Calculated properties

Calculations on the (11-20) facet of KN3 in R-3m, #166 (t_film = 8.3 Å) with DFT-r2SCAN yield an ionization energy of 4.98 eV.

With HSEsol, we obtain for YbF3 in Pnma (remark: 4f levels left out) a computed gap between filled and empty levels of 9.789 eV.

With DFT-PBEsol, we obtain for a neutral Pt-on-Al antisite defect in Pt6PdAl in P4/mmm, #123 (supercell of 32 atoms) a density of states within about 0.4 eV of the Fermi level of 1.037 states/eV per atom.

With OFR2, we obtain for a neutral interstitial H atom in SnGe6Se3Te4 in Cm, #8 (56-atom cell, chemical potentials of the pure elements) (remark: doubtful: it includes the strain energy of another functional's geometry) a formation energy of 1.00 eV.

With r²SCAN+rVV10, we obtain for Cd at the Sc position (4-fold site) in CaMgSc4O8 in R3m, #160 (1 out of 16) a net spin moment of the cell of 1 μB and a largest spin moment on one atom of 0.142 μB.

With DFT-PBEsol, we obtain for ScTaO4 in I4_1/a, #88 (remark: doubtful: the cell is unstable against strain in DFT) an elastic constant C11 of 336.9 GPa, an elastic constant C12 of 158.7 GPa, an elastic constant C13 of 65.00 GPa, an elastic constant C33 of 256.6 GPa and an elastic constant C44 of 8.86 GPa.

With BEEF-vdW, we obtain for the (001) facet of CoPd2Ni5 in Immm, #71 (t_film = 7.5 Å) a density of states within about 0.2 eV of the Fermi level of 1.499 states/eV per atom, a spin polarisation near the Fermi level of -74.85 % and a largest spin moment on one atom of 1.679 μB.

With DFT-r2SCAN, we obtain for a neutral Ir vacancy in IrO3 in R-3c, #167 (32-atom simulation cell, O-rich chemical potentials) (remark: doubtful) a formation energy of 4.75 eV.

With DFT (LDA), we obtain for As at the P position in InB4N4P in R3m, #160 (25% As-doped) a density of states within about 0.4 eV of the Fermi level of 0.145 states/eV per atom.

Calculations on In5GaN4Sb2 in Cm, #8 with DFT-PBEsol yield a bulk modulus of 89 GPa.

Calculations on an atomically thin sheet of BiIn2SbTe6 with DFT (LDA) (remark: doubtful) yield an ionization energy of 5.25 eV.

Calculations on Cd at the Hg position in a sheet of HgI2 (1 out of 8) with DFT-r2SCAN yield a lattice constant a of 8.936 Å, a height between the outermost atoms of 6.634 Å, a mean distance from the doped site to its 4 nearest neighbours of 2.813 Å and a change in area per atom of -0.052 %.

With DFT-r2SCAN, we obtain for Hf substituting for Zr (site 2 of 3) in Zr3Ti3NbN7 in R3m (16.7% Hf) a lattice constant a of 3.116 Å, a lattice constant c of 53.63 Å, a mean distance from the doped site to its 6 nearest neighbours of 2.219 Å and a change in volume per atom of -0.294 %.

Calculations on a slab cut parallel to the (100) plane of ZrMnPt2 (approximately 8 Å thick) with DFT-HSE06 yield a density of states within about 0.2 eV of the Fermi level of 0.435 states/eV per atom, a spin polarisation near the Fermi level of 17.29 % and a largest spin moment on one atom of 4.508 μB.

Calculations on B substituting for P in Zr4CuP in P4/mcc (1 in 4) with PET-OMAD-S (machine-learned potential) yield a substitution energy of 2.07 eV.

Calculations on CaInGe in P6_3/mmc, #194 with DFT-HSE06 yield a density of states within about 0.4 eV of the Fermi level of 0.159 states/eV per atom.

With N12, we obtain for a neutral Cl vacancy (4-fold site) in SrClBr in Pm, #6 (supercell of 24 atoms) (remark: doubtful: the moment doesn't fit the electron count, so bands are partly filled on this k-mesh) a net spin moment of the cell of 0.576 μB and a largest spin moment on one atom of 0.019 μB.

With DFT-r2SCAN, we obtain for Cd6Zn6S9TeSe2 in P31m a hole mass (harmonic mean over directions) of 0.373 m_e and an energy of mixing from Cd2Zn2S3Se and Cd2Zn2S3Te in the P3m1 structure of -1.403 meV/atom.

Calculations on the (100) facet of In3PAs2 in I-4m2, #119 (t_film = 8.5 Å) with DFT-PBEsol yield an ionization energy of 4.99 eV.

Calculations on GdNbO4 in P2/c, #13 with DFT-HSE06 yield a net magnetic moment of 1.17 μB/atom.

Calculations on Hf2TaNi in P4/mmm, #123 with DFT-PBEsol (remark: without LO-TO splitting) yield a highest zone-center phonon frequency of 179 cm-1.

With r²SCAN+SOC, we obtain for the (100) facet of SrCuGaN in P4/nmm, #129 (t_film = 7.5 Å) a work function of 2.72 eV.

Calculations on Li2CdSiS4 in I-4, #82 with DFT-r2SCAN yield a computed smallest direct gap of 3.909 eV. In the lab, Li2CdSiS4 (Pmn21) shows a band gap of 3.76 eV.

Calculations on the (100) surface of Ta3Mo5 in I4/mmm (4.5 Å film) with DFT-r2SCAN yield a work function of 4.54 eV.

With vdW-DF3-opt2, we obtain for a slab cut parallel to the (001) plane of Mo (approximately 8 Å thick) a work function of 4.47 eV.

Calculations on the (010) surface of La2AlSi in Pmc21 (6.1 Å film) with DFT-r2SCAN yield a work function of 3.18 eV.

Calculations on the (100) surface of Li3UO4 in I4/mmm (11.1 Å film) with DFT-PBEsol yield a surface energy of 0.69 J/m2.

With HSE06+D3(BJ), we obtain for a neutral Mo vacancy (site 1 of 2) in WTiMo2S8 in Pmm2 (24-atom cell, from the pure elements) (remark: doubtful: it includes the strain energy of another functional's geometry) a formation energy of 7.79 eV.

With PBEsol+DMFT, we obtain for the (100) surface of BaEr2NiO5 in Immm (5.5 Å film) a largest lasting moment of a d shell in the paramagnet of 1.871 μB and a largest instantaneous moment of a d shell of 1.918 μB.

Calculations on Co at the Ni position (10-fold site) in PtPd3Ni4Si8 in Pm, #6 (1 out of 8) with DFT-HSE06 yield a substitution energy of 0.23 eV.

Calculations on a neutral H interstitial in BPSe4 in I-4 (30-atom cell, from the pure elements) with DFT-PBEsol yield a formation energy of 0.91 eV.

With GAM, we obtain for the (110) facet of Fe2PtPd in P4/mmm, #123 (t_film = 9.5 Å) a net magnetic moment of 1.77 μB/atom.